Simulation summary

When WSSe [P-3m1, trigonal] is calculated with MACE-MPA-0+D3(BJ) (machine-learned potential), the formation energy per atom is -0.76 eV per atom.

When SiGe [Pmma, orthorhombic] is calculated with DFT-LDA (remark: without LO-TO splitting), the ω_max(Γ) is 486 1/cm. Experiment gives Si0.5Ge0.5 (diamond-type random alloy, Fd-3m) a highest zone-centre phonon of 490 cm⁻¹ (film, 300 K, Raman scattering).

We ran PBE+U on RbKMn2F8 [C2/m] and found that its maximum spin magnetic moment on a single atom is 3.850 Bohr magnetons.

When a sheet of Mo2SSe3 is calculated with SevenNet-0 (machine-learned potential), the lowest zone-centre optic mode frequency (negative when imaginary) is 75.62 1/cm.

When In₂O₃ (diindium trioxide) [P-3m1, trigonal] is calculated with HSE06 hybrid DFT, the theoretical lowest direct bandgap is 2.211 eV. Experiment gives In2O3 (cubic, Ia-3) a band gap of 2.8 eV (direct).

We ran DFT (PBEsol) on GaAl₄P₅ [Imm2, orthorhombic] (pressure: 0.5 GPa) and found that its maximum first-shell bond length around gallium is 2.358 angstrom and its volume change is -0.566 %.

We ran r2SCAN meta-GGA on V4AlTe8 [F-43m] (remark: doubtful: it includes the strain energy of another functional's geometry) and found that its formation energy per atom is -0.56 eV per atom.

We ran DFT (PBEsol) on MgCdGa₄O₈ [F-43m, cubic] and found that its average electron effective mass is 0.24 m0.

We ran DFT (PBE) on rock-salt lanthanum monoarsenide (remark: without LO-TO splitting) and found that its ω_max(Γ) is 128 1/cm.

When MgCrSi [C2, monoclinic] is calculated with DFT (PBE), the magnetic moment is 0.19 Bohr magnetons per atom.

When TaRu11 [R32] is calculated with DFT (PBE), the atomic volume is 14.1 A^3/atom.

When Ni₂GeSi [Pmc2₁, orthorhombic] (uniaxial [100] strain of -3.6%, laterally clamped) is calculated with r2SCAN meta-GGA (remark: doubtful: it includes the strain energy of another functional's geometry), the elastic strain energy is 15.78 meV per atom.